Simulation summary

At the DFT (r2SCAN) level, MgPb2SnTe4 (#10) shows a hole mass (harmonic mean over directions) of 0.066 m_e.

At the MACE-MPA-0 (machine-learned potential) level, PdCoNiSi6 (#44) shows a volume of 14.1 Å³ per atom.

According to r2SCAN-L, MnMoP2 (#194) (remark: doubtful) has a formation energy of -0.60 eV per atom.

According to DFT (r2SCAN), Ca2Nb2O7 (calcium pyroniobate) (#12) ((001) in-plane biaxial strain of +1%) has an energy relative to the unstrained cell of 1.082 meV/atom and a mean in-plane stress, positive in tension of 1.156 GPa.

According to DFT-PBEsol, Sn2Si5C (#82) ((001)-plane biaxial strain: +3.6%, cell clamped out of plane) has an energy relative to the unstrained cell of 30.52 meV/atom and a mean in-plane stress, positive in tension of 6.420 GPa.

At the BLYP level, BaLaPt (P4/nmm) shows a formation energy of -0.90 eV per atom.

At the TPSS level, SrBi2TiO6 (#146) (pressurized to 12 GPa) (remark: doubtful) shows a mean electron effective mass of 0.85 electron masses.

At the DFT (r2SCAN) level, ZrNbTi2Si4 (#47) shows a volume of 15.7 Å³ per atom.

According to DFT-PBEsol, CdCoO2 (#123) has a net magnetic moment of 0.75 μB per atom.

At the DFT (LDA) level, Cs2NaInF6 (#225) shows a volume of 16.1 Å³ per atom. Measurements on it find a volume of 17.65 Å³/atom (diffraction).

According to rMS-RPBEl, HfPdSb (#189) ((0001) in-plane biaxial strain of +0.5%) has a computed band gap of 0.00 eV.

At the HISS level, C6H12N2S4 (#2) (pressurized to 4 GPa) shows a computed smallest direct gap of 1.252 eV and a hole mass (harmonic mean over directions) of 1.165 m_e.

According to evGW0@r2SCAN, Sb4S3Se2Te (#156) has a computed smallest direct gap of 0.781 eV.

At the DFT (r2SCAN) level, Li2MnGeSe4 (#121) (spin spiral with a rotation angle of 120°) shows a largest spin moment on one atom of 4.315 μB and an energy relative to the parallel start of -5.819 meV per Mn atom.

According to r2SCAN+rVV10, downeyite (selenious anhydride) has an onset of strong absorption (10 per μm) of 4.379 eV, a reflectance at 589 nm of 13.34 %, a refractive index at 589 nm of 2.151, an extinction coefficient at 589 nm of 0.000, a refractive index at 193 nm of 1.971 and an extinction coefficient at 193 nm of 1.234. In experiments on SeO2 (P42/mbc), the refractive index is 1.76 (at 589 nm).

At the PET-OMAD-S (machine-learned potential) level, InGaAl5As7 (R3m) shows a lowest optical phonon at the zone centre (negative if imaginary) of 30.36 cm⁻¹.